## Nb5Pb (space group Cmmm), +1% biaxial strain in the (010) plane, other dimensions held
r²SCAN results
calculated E_gap: 0.0 eV

## Sn5HgSe6 (space group C2/m, monoclinic)
vdW-DF-cx results
calculated E_gap: 0.0 eV

## W4PtGaS8 (space group F-43m, cubic)
HSE12s results
calculated E_gap: 0.0 eV

## K2CeAg2S4 (space group C2/m, monoclinic), uniaxially strained by -3% along [001]
PBEsol results
calculated E_gap: 0.4 eV

## TiRuNi2Si5 (space group P3m1)
PBEsol results
calculated E_gap: 0.0 eV

## MnFe (space group Cmmm, orthorhombic), (010) biaxial strain, ε = +1.2%
HSE12s results
calculated E_gap: 0.0 eV

## Sr3V2O8 (strontium orthovanadate) (space group C2/m, monoclinic), at the lattice parameters of Ca3V2O8
PBEsol results
calculated E_gap: 3.6 eV
expt.: unstrained Sr3V2O8 (R-3m): optical gap 3.75 eV (powder, diffuse reflectance edge)

## InSeO3H (space group P-1, triclinic)
r²SCAN results
calculated E_gap: 2.8 eV

## MgLu2B6 (space group P63/mmc)
HSE06 results
calculated E_gap: 0.0 eV

## Al5PSb4 (space group R3m, rhombohedral)
r²SCAN results
calculated E_gap: 0.7 eV

## NiPd7B4 (space group Cm, monoclinic), uniaxially strained by -1.6% along [001]
r²SCAN results
calculated E_gap: 0.0 eV

## AuBr3 (auric bromide) (space group P2_1/c, monoclinic)
GW (G0W0@r²SCAN) results
calculated E_gap: 1.8 eV

## In2Al2P3Sb (space group Cm, monoclinic)
r²SCAN results
calculated E_gap: 0.8 eV

## SrLi2Pd (space group Cmcm, orthorhombic)
HSE06 results
calculated E_gap: 0.0 eV

## cubic antiperovskite Ca3GeO (space group Pm-3m)
r²SCAN-L results
calculated E_gap: 0.2 eV
expt.: Ca3GeO (Imma): band gap 0.8 eV (powder, diffuse reflectance)

## Hg2Be3Se3Te2 (space group Cm, monoclinic), uniaxially strained by +1% along [010]
HSE06 results
calculated E_gap: 1.4 eV